As measured, CaO (Fm-3m) has a shear modulus of 81.12 GPa (rock salt, 298 K, Hill average of single-crystal constants, pulse ultrasonics), a Young's modulus of 200 GPa (ceramic), a C11 of 223 GPa (NaCl type, single crystal, 298 K), a C12 of 62 GPa and a C44 of 80 GPa (Brillouin scattering). We ran AM05 on B1 CaO and found that its directionally averaged hole effective mass (harmonic mean) is 0.816 mₑ, its Hill shear modulus is 80.64 GPa, its Hill Young's modulus EH is 195.3 GPa, its elastic stiffness constant C11 is 222.0 GPa, its elastic stiffness constant C12 is 57.95 GPa and its elastic stiffness constant C44 is 79.73 GPa. We ran PBEsol on KBaSb (P63/mmc) (remark: doubtful: the gap is so narrow that the bands may be inverted) and found that its directionally averaged hole effective mass (harmonic mean) is 0.156 mₑ. When MgSiAsP (I212121) (1 + 1 superlattice) is calculated with r2SCAN, the directionally averaged hole effective mass (harmonic mean) is 0.318 mₑ. We ran r2SCAN on ordered Rb0.5K0.5HSO3 (P-1) (m/n superlattice, m = 2, n = 2) (remark: doubtful) and found that its directionally averaged hole effective mass (harmonic mean) is 4.890 mₑ. When MgAl2Se2S2 (P-4) (m/n superlattice, m = 2, n = 2) is calculated with v2-sregTM, the directionally averaged hole effective mass (harmonic mean) is 1.373 mₑ. We ran BEEF-vdW on Ba2SrMgSe2S2 (P2/m) (m/n superlattice, m = 2, n = 2) and found that its directionally averaged hole effective mass (harmonic mean) is 0.578 mₑ. We ran rev-vdW-DF2 on CuAgC4N6 (Amm2) (m/n superlattice, m = 2, n = 2) (remark: doubtful: it relaxed to a cell whose proportions differ from the given one's by over 8%) and found that its directionally averaged hole effective mass (harmonic mean) is 3.327 mₑ. We ran r2SCAN on ZnSiO3 (R3c) and found that its directionally averaged hole effective mass (harmonic mean) is 1.988 mₑ and its median energy of optical transitions is 12.71 eV.